DFT results

At the MACE-MPA-0 (machine-learned potential) level, GaO4P (C2221, orthorhombic) shows a volume of 16 Å³ per atom. When it is measured, the volume is 13.89 Å³/atom (diffraction).
At the Stillinger-Weber (force field) level, a CdS3Zn2(100) slab (Cmc21, orthorhombic) (slab thickness = 17.8 Å) shows a surface energy of 1.1 J/m2.
At the PET-OMat-S (machine-learned potential) level, Ti2NbN3 (Pmmm) shows a ΔH_f of -1.5 eV per atom.
At the optB88-vdW level, Al5Co4Nb3 (Pm, monoclinic) shows an electronic DOS in a window of about ±0.4 eV centered on the Fermi energy of 0.855 states/eV per atom.
At the GGA-PBEsol level, Ag5Cl3IBr (Imm2) shows a conduction-band effective mass of 0.21 mₑ.
At the PBE+D3(BJ) level, a neutral Ta vacancy in BiTaS4 (Cm) (36-atom cell, from the pure elements) shows an energy of formation of 4.9 eV.
At the PBE+D3(BJ) level, an As_Te center (site 1 of 5) in BiSSb3Te5 (R3m, rhombohedral) (1 of 20 replaced) shows a substitution energy E_sub of 0.7 eV.
According to MACE-MPA-0 (machine-learned potential), a Ga2O3(11-20) slab (R-3, rhombohedral) (slab thickness = 5.1 Å) has a surface energy of 1.0 J/m2.